{"compound": "rhombohedral BaTiO₃", "space_group": "R3m", "method": "rigid-ion Morse (force field)", "remark": "doubtful", "shear modulus (Hill average) [GPa]": 87.75, "Young's modulus (Hill average) [GPa]": 223.2, "elastic constant C11 [GPa]": 227.4, "elastic constant C12 [GPa]": 130.5, "elastic constant C44 [GPa]": 130.5, "Poisson's ratio (Hill average)": 0.272, "experiment": "BaTiO3 (P4mm): shear modulus = 38 GPa (ceramic, 298 K, about 99% dense, ultrasonic), Young's modulus = 118 GPa (ceramic, poled), Poisson's ratio = 0.31 (polycrystal)"}
{"compound": "SmYAu2Bi4", "space_group": "P4mm", "method": "MACE-MPA-0 (machine-learned potential)", "shear modulus (Hill average) [GPa]": 17.44, "Young's modulus (Hill average) [GPa]": 47.30, "elastic constant C11 [GPa]": 72.06, "elastic constant C12 [GPa]": 35.30, "elastic constant C13 [GPa]": 49.23, "elastic constant C33 [GPa]": 92.84}
{"compound": "Co1 Rh1", "space_group": "P3m1", "system": "P3m1 ordering, 38% unlike pairs", "method": "MACE-MPA-0 (machine-learned potential)", "shear modulus (Hill average) [GPa]": 113.5, "Young's modulus (Hill average) [GPa]": 292.0, "highest zone-centre vibration of the computed cell [cm⁻¹]": 255.0, "energy relative to the P63/mmc order [meV/atom]": 4.774}
{"compound": "Au2 Ge1 Li4 Pb1", "space_group": "R3m", "method": "PET-OMAD-S (machine-learned potential)", "shear modulus (Hill average) [GPa]": 20.98, "Young's modulus (Hill average) [GPa]": 56.36, "elastic constant C11 [GPa]": 109.4, "elastic constant C12 [GPa]": 38.54, "elastic constant C13 [GPa]": 33.66, "elastic constant C33 [GPa]": 108.2}
{"compound": "Cd1 Cu3 O8 Sn2", "space_group": "Imm2", "method": "MACE-MPA-0 (machine-learned potential)", "shear modulus (Hill average) [GPa]": 32.56, "Young's modulus (Hill average) [GPa]": 88.52}
{"compound": "wurtzite GaN", "space_group": "P6₃mc", "method": "DFT-PBEsol", "shear modulus (Hill average) [GPa]": 108.2, "Young's modulus (Hill average) [GPa]": 272.5, "elastic constant C11 [GPa]": 345.9, "elastic constant C12 [GPa]": 127.2, "elastic constant C13 [GPa]": 91.64, "experiment": "shear modulus = 121 GPa (wurtzite, single crystal, indentation), Young's modulus = 305 GPa (hexagonal, Voigt average of measured single-crystal stiffnesses), C11 = 390 GPa (wurtzite, single crystal, bulk), C12 = 145 GPa (wurtzite), C13 = 106 GPa (single crystal, 300 K)"}
{"compound": "Mo3 N4 W1", "space_group": "Cmce", "method": "PET-MAD-S 1.6 (machine-learned potential)", "shear modulus (Hill average) [GPa]": 164.0, "Young's modulus (Hill average) [GPa]": 417.2}
{"compound": "Hg2 S3 Se1 Zn2", "space_group": "P3m1", "method": "DFT (LDA)", "shear modulus (Hill average) [GPa]": 22.16, "Young's modulus (Hill average) [GPa]": 60.03, "elastic constant C11 [GPa]": 91.97, "elastic constant C12 [GPa]": 52.87, "elastic constant C13 [GPa]": 50.41, "elastic constant C33 [GPa]": 134.0}
{"compound": "cubic BaCl₂", "method": "DFT-PBEsol", "shear modulus (Hill average) [GPa]": 13.13, "Young's modulus (Hill average) [GPa]": 34.86, "elastic constant C11 [GPa]": 56.78, "elastic constant C12 [GPa]": 22.14, "elastic constant C44 [GPa]": 10.90}
{"compound": "fluorite CaF₂", "method": "PET-MAD-S 1.6 (machine-learned potential)", "shear modulus (Hill average) [GPa]": 33.04, "Young's modulus (Hill average) [GPa]": 87.80, "elastic constant C11 [GPa]": 148.6, "elastic constant C12 [GPa]": 53.87, "elastic constant C44 [GPa]": 25.88, "experiment": "shear modulus = 42.4 GPa (fluorite, 298 K, Voigt-Reuss-Hill average), Young's modulus = 110 GPa, C11 = 164.2 GPa (298 K, adiabatic), C12 = 44.8 GPa (fluorite, single crystal, 298 K), C44 = 34.7 GPa (cubic, single crystal, 298 K)"}
{"compound": "B1 Li1 O4 Pb1", "space_group": "I4̄", "method": "SevenNet-0 (machine-learned potential)", "shear modulus (Hill average) [GPa]": 26.68, "Young's modulus (Hill average) [GPa]": 69.01, "elastic constant C11 [GPa]": 98.54, "elastic constant C12 [GPa]": 32.38, "elastic constant C13 [GPa]": 43.71, "elastic constant C33 [GPa]": 67.72}
{"compound": "Au3 Br1 Cl2 I1 Rb1", "space_group": "P4/mmm", "method": "PET-OMat-S (machine-learned potential)", "remark": "doubtful: it relaxed to a cell whose proportions differ from the given one's by over 8%", "shear modulus (Hill average) [GPa]": 5.19, "Young's modulus (Hill average) [GPa]": 14.14, "elastic constant C11 [GPa]": 77.29, "elastic constant C12 [GPa]": 42.25, "elastic constant C13 [GPa]": 5.00, "elastic constant C33 [GPa]": 4.64}
{"compound": "As3 Fe4 Li4 P1", "space_group": "Amm2", "method": "MACE-MPA-0 (machine-learned potential)", "shear modulus (Hill average) [GPa]": 36.87, "Young's modulus (Hill average) [GPa]": 93.91}
{"compound": "B1 Bi1 Sc3", "space_group": "Pm3̄m", "method": "r2SCAN+rVV10", "remark": "doubtful: differences from other cells or methods may come from unequal k-meshes, smearings or other settings", "shear modulus (Hill average) [GPa]": 68.00, "Young's modulus (Hill average) [GPa]": 160.6, "elastic constant C11 [GPa]": 192.6, "elastic constant C12 [GPa]": 29.45, "elastic constant C44 [GPa]": 60.19, "Poisson's ratio (Hill average)": 0.181}
{"compound": "Os4 P12 Y1", "space_group": "Im3̄", "method": "MACE-MPA-0 (machine-learned potential)", "shear modulus (Hill average) [GPa]": 105.7, "Young's modulus (Hill average) [GPa]": 268.8, "elastic constant C11 [GPa]": 371.6, "elastic constant C12 [GPa]": 109.0, "elastic constant C44 [GPa]": 91.34, "Poisson's ratio (Hill average)": 0.272}
{"compound": "O4 Si1 Zr1", "space_group": "F4̄3m", "method": "DFT-PBE", "shear modulus (Hill average) [GPa]": 20.22, "Young's modulus (Hill average) [GPa]": 56.94, "elastic constant C11 [GPa]": 120.7, "elastic constant C12 [GPa]": 93.95, "elastic constant C44 [GPa]": 26.70, "experiment": "O4 Si1 Zr1 (I41/amd): shear modulus = 109.3 GPa (single crystal, 295 K, Voigt-Reuss-Hill average of measured adiabatic elastic constants); O4 Si1 Zr1 (zircon, I41/amd): Young's modulus = 165 GPa (ceramic, 298 K)"}